With PBEsol, we obtain for ordered Cu3Al0.5Ga0.5 (No. 25) (at 15 GPa) an electronic DOS in a window of about ±0.2 eV centered on the Fermi energy of 0.291 states/eV per atom.
With MACE-MPA-0 (machine-learned potential), we obtain for MgZn3O4 (P-4m2) a mean atomic volume of 12 Å³/atom.
With PBE+D3(BJ), we obtain for hafnium ditelluride (No. 164) (-4.5% uniaxial strain along [1-100]) an electronic DOS in a window of about ±0.2 eV centered on the Fermi energy of 0.321 states/eV per atom, a mean carrier speed at the Fermi energy of 5.568 10⁵ m/s, a total energy per atom referenced to zero strain of 13.42 meV per atom and a uniaxial normal stress (compression negative) of -3.324 GPa.
With PBE, we obtain for PbSi4C4Sn (P3m1) (on the lattice of GeSi4C4Sn) a mean nearest-neighbour distance of 1.951 Å and a mean bond length between the Pb site and its 4 nearest neighbours of 2.677 Å.
In the lab, MgY (Pm-3m) shows a volume of 27.65 Å³/atom (diffraction). Calculations on B2 MgY with r²SCAN yield a mean atomic volume of 28 Å³/atom.
In experiments on MoN (phase not stated), the formation enthalpy is -17 kcal/mol. With BLYP, we obtain for WC-type molybdenum mononitride (remark: doubtful: it includes the strain energy of another functional's geometry) a heat of formation of -0.2 eV atom⁻¹.
With HSE06, we obtain for a two-dimensional crystal of ordered PtSe0.5Te0.5 (on the lattice of Pt2STe) (remark: doubtful: this k-mesh is coarse for a metal) a WF of 4.8 eV.
Calculations on CWZr (No. 156) with PBEsol yield a heat of formation of -0.4 eV atom⁻¹.
With PBEsol, we obtain for ordered Mg0.5Zn0.5S0.5Se0.5 (No. 156) a single-crystal elastic constant C33 of 103.4 GPa, a single-crystal elastic constant C44 of 18.04 GPa, a Poisson's ratio (Hill) of 0.339, a longitudinal sound speed in the polycrystalline material of 4.956 km/s, a transverse sound velocity vt of the polycrystalline aggregate of 2.446 km/s and a Debye temperature ΘD from the average sound velocity of 289.6 K.
Calculations on ordered Ca0.5Ba0.5ZrO3 (No. 123) (on the lattice of CaPbZr2O6) with HSE06@PBE yield a computed energy band gap of 5.1 eV.
Calculations on ordered W0.75Mo0.25O3 (No. 38) (+2.4% uniaxial strain along [010]) with r²SCAN yield a uniaxial normal stress (compression negative) of 5.452 GPa.
Experimentally, unstrained YbTe (Fm-3m) has a band gap of 2.0 eV. Calculations on rock salt ytterbium telluride (on the lattice of EuTe) with HSE06 (remark: 4f levels left out) yield a computed energy band gap of 2.2 eV.
Experimentally, SiC (R3m) has a volume of 10.33 Å³/atom (diffraction). With GFN1-xTB (tight binding), we obtain for silicon carbide (No. 194) a mean atomic volume of 10 Å³/atom.
Calculations on Cd2ClP (No. 166) with r²SCAN yield a mean atomic volume of 22 Å³/atom.
With PBEsol, we obtain for ordered Sn0.25Ge0.25Si0.5O2 (No. 5) (-1.5% biaxial strain in the (001) plane) (remark: doubtful: it includes the strain energy of another functional's geometry) a total energy per atom referenced to zero strain of -0.977 meV per atom.
As measured, NbN (Fm-3m) has a Debye temperature of 363 K (calorimetric, heat capacity). As measured, NbN (hexagonal epsilon-NbN, P63/mmc) has a longitudinal speed of sound of 8.77 km/s (ceramic, 300 K, ultrasonic interferometry) and a transverse speed of sound of 4.91 km/s (ceramic, 300 K, ultrasonic interferometry). Calculations on niobium nitride (No. 225) with PET-MAD-S 1.6 (machine-learned potential) yield a longitudinal sound speed in the polycrystalline material of 6.539 km/s, a transverse sound velocity vt of the polycrystalline aggregate of 3.025 km/s and a Debye temperature ΘD from the average sound velocity of 459.1 K.
Calculations on Hg3IO4P (No. 198) with SevenNet-0+D3(BJ) (machine-learned potential) yield a lowest optical phonon frequency at Γ (imaginary shown as negative) of 16.90 cm⁻¹.
With MACE-MPA-0 (machine-learned potential), we obtain for Pb2TaSnO6 (P4/mmm) a G_Hill of 50.36 GPa, a Hill Young's modulus EH of 125.1 GPa, a single-crystal elastic constant C11 of 124.9 GPa, a single-crystal elastic constant C12 of 47.08 GPa, a single-crystal elastic constant C13 of 47.08 GPa and a single-crystal elastic constant C33 of 213.2 GPa.
With PET-MAD-S 1.6 (machine-learned potential), we obtain for Cu6Se5Te (No. 156) (+1% biaxial strain in the (0001) plane) a mean atomic volume of 21 Å³/atom.
With EAM (force field), we obtain for TiW (No. 65) (+1.2% shear strain between [010] and [100]) a total energy per atom referenced to zero strain of 0.827 meV per atom and a shear stress σs of 1.315 GPa.
With PBE, we obtain for MnHfO3 (R3c) (+1.5% biaxial strain in the (0001) plane) a magnetization M of 0.0 μB/atom.
With PBE0@PBE, we obtain for a two-dimensional crystal of lead selenite (+0.75% biaxial strain in its plane) a computed energy band gap of 5.6 eV.
Calculations on Si2CGe (R3m) (+3% uniaxial strain along [0001], other dimensions held) with PET-OMat-S (machine-learned potential) yield a total energy per atom referenced to zero strain of 9.960 meV per atom and a uniaxial normal stress (compression negative) of 6.684 GPa.
Calculations on HgNiZn2 (No. 123) with revTPSS yield a computed energy band gap of 0.0 eV.